Simulation summary

Calculations on monoclinic Sn₂Pb₄Te₃Se₃ in C2/m with HSE06 yield a mean atomic volume of 31.1 Å^3/atom.
Calculations on a neutral Sr vacancy in Sr2BiF2 in I4/mmm (25-atom cell) with HSE06 yield a N(E) within ~0.4 eV of EF of 0.139 states/eV per atom.
Calculations on MgHgGePbP4 in I-4 with MACE-MPA-0 (machine-learned potential) yield a Debye temperature derived from elastic moduli of 206.2 K.
Calculations on trigonal Nb₂SrBa₃O₉ in P3̄m1 with HSE06 yield a computed max. energy gap near EF of 4.449 eV and a computed energy gap between occupied and unoccupied states of 4.449 eV.
With r²SCAN, we obtain for a (100)-oriented orthorhombic GaInBSb₃ surface in Imm2 (4.1 Å film) a ⟨dNN⟩ of 2.454 Å, a geometric slab thickness excluding atomic radii of 5.276 Å and a minimum nearest-neighbour distance of 2.198 Å.
Calculations on a sheet of orthorhombic WSSe in Pmma (1 layer) with HSE12s yield an ionization energy of 5.75 eV.
With LMBJ, we obtain for a Be-for-N substitution in monoclinic AgNCO in P2₁/m (1 in 12) a net magnetic moment of the simulation cell (spin only) of 1 μ_B and a maximum site-projected spin moment of 0.185 μ_B.
Calculations on triclinic ZrSe₂Br₂ in P1̄ with HSE06+D3 yield a mean atomic volume of 28.6 Å^3/atom.
Calculations on rhombohedral AlIn₄N₂As₃ in R3m with PET-OMat-S (machine-learned potential) yield a formation energy of -0.06 eV per atom.
With rSCAN, we obtain for a (001)-oriented tetragonal AgYSe₂ surface in P4̄2₁m (4.3 Å film) a computed bandgap of 2.61 eV.
Experiment gives undoped BaZnOS (Cmcm) an optical gap of 3.9 eV (give or take 0.3, at an unstated temperature, by diffuse-reflectance spectroscopy). Calculations on a neutral missing S atom in orthorhombic barium zinc oxysulfide in Pca2₁ (32-atom cell) with DD-r2SCANH yield a computed max. energy gap near EF of 3.069 eV and a computed energy gap between occupied and unoccupied states of 3.069 eV.
With HSE06, we obtain for neutral antisite Zn on the Ni sublattice (site 1 of 2) in hexagonal SnZnNi₆ in P6̄m2 (24-atom cell) (remark: doubtful) a spin polarization ratio near the Fermi energy of -9.63 % and a net magnetic moment of the simulation cell (spin only) of 7.953 μ_B.